First-principles data

compound & space group & method & volume per atom [Å^3/atom] & expt. \\
\hline
alpha-manganese arsenide & - & PBE & 16 & MnAs (Pnma): volume = 16.73 Å³/atom (diffraction) \\
hexagonal Ca$_{2}$SbBr & P-6m2 & AM05 & 37 & - \\
hexagonal Mo$_{3}$TiN$_{4}$ & P-6m2 & MACE-MPA-0 (machine-learned potential) & 10 & - \\
trigonal lithium hexafluorozirconate & - & PET-MAD-S 1.6+D3(BJ) (machine-learned potential) & 11 & volume = 11.09 Å³/atom (diffraction) \\
hexagonal WTeSe & P6$_{3}$mc & rev-vdW-DF2 & 23 & - \\
TaSn2S5Se & Cm & PBE+D3(BJ) & 23 & - \\
MoW2O9 & Cmmm & r2SCAN & 15 & - \\
monoclinic HgCd$_{4}$TeSe$_{4}$ & Cm & Stillinger-Weber (force field) & 29 & - \\
scheelite-type lutetium orthovanadate & I4$_{1}$/a & MACE-MPA-0 (machine-learned potential) & 12 & LuVO4 (I41/amd): volume = 12.80 Å³/atom (298 K, diffraction) \\
monoclinic Ni$_{6}$ScC$_{2}$Te$_{2}$ & Pm & LDA & 14 & - \\
monoclinic BiPb$_{2}$SbS$_{6}$ & C2/m & vdW-DF-cx & 26 & - \\
silicon & - & SCAN & 20 & volume = 20.02 Å³/atom (diffraction) \\
Sn14GeC & F-43m & r2SCAN+rVV10 & 31 & - \\
low cristobalite (silica) & - & CHGNet 0.3.0 (machine-learned potential) & 16 & volume = 14.40 Å³/atom (338 K, diffraction) \\
L12 Co$_{3}$Al & - & MEAM (force field) & 12 & - \\
Cu4BrCl3 & P-43m & PBEsol & 19 & - \\
trigonal lithium zirconium nitride & P-3m1 & PET-OMAD-S (machine-learned potential) & 10 & - \\
AlB2-type TiB2 & P6/mmm & PET-MAD-S 1.6 (machine-learned potential) & 9 & volume = 8.55 Å³/atom (diffraction) \\
monoclinic Sn$_{2}$ZnMg$_{3}$Si$_{2}$N$_{8}$ & C2 & PBE & 12 & - \\
orthorhombic TiZrSi$_{2}$ & Pmn2$_{1}$ & r2SCAN & 16 & - \\
triclinic La$_{2}$B$_{4}$O$_{8}$BrCl & P1 & MACE-MPA-0 (machine-learned potential) & 14 & - \\
cubic RuNi$_{3}$Si$_{8}$ & Pm-3m & PET-OMat-S (machine-learned potential) & 14 & - \\
cubic CsO4Cl & F-43m & PET-OMat-S (machine-learned potential) & 22 & volume = 21.01 Å³/atom (diffraction) \\
orthorhombic AuPt$_{3}$La$_{2}$Si$_{4}$ & Amm2 & PBEsol & 19 & - \\